Resistivity at 300 K: theory against experiment

Ni3Sn4 (C2/m). Calculations give 13 μΩ cm with PBEsol + SOC and 13 μΩ cm with DFT (r2SCAN). Experiment gives 28.5 μΩ cm (293 K) and 30 μΩ cm.

C54 TiGe2 (Fddd). Calculations give 13.91 μΩ cm with phonons alone in r2SCAN, at 300 K, 13.13 μΩ cm with DFT (PBEsol) and 13.9 μΩ cm with DFT (r2SCAN). Experiment gives 20 μΩ cm.

LaGe (Pnma). Calculations give 81.75 μΩ cm with DFT (r2SCAN) and 66.93 μΩ cm with DFT (PBEsol). Measurements give 67 μΩ cm (298 K).

NaCl-type DyBi. Calculations give 24.51 μΩ cm with DFT (r2SCAN). In the lab it is 40.2 μΩ cm (single crystal, 300 K, four-probe ac).

La7Pd3 (P63mc). Calculations give 310 μΩ cm with DFT (r2SCAN). Experiment gives 201.1 μΩ cm (hexagonal Th7Fe3-type, 300 K, electrical transport).

fluorite-type PtGa2 (Fm-3m). Calculations give 10.86 μΩ cm with DFT (r2SCAN), 12 μΩ cm with PBEsol + SOC and 11.1 μΩ cm with DFT (PBEsol). Experiment gives 19.05 μΩ cm (single crystal, 293 K, four-probe).

LuAuGe (P63mc). Calculations give 69.08 μΩ cm with DFT (PBEsol). In the lab it is 90 μΩ cm (polycrystal, 300 K).

C1b MnNiSb. Calculations give 9.19 μΩ cm with phonons alone in PBEsol, with the spins held in order, at 300 K and 9.2 μΩ cm with DFT (PBEsol). Measurements give 23 μΩ cm (295 K) and 60 μΩ cm (C1_b half-Heusler, approximate).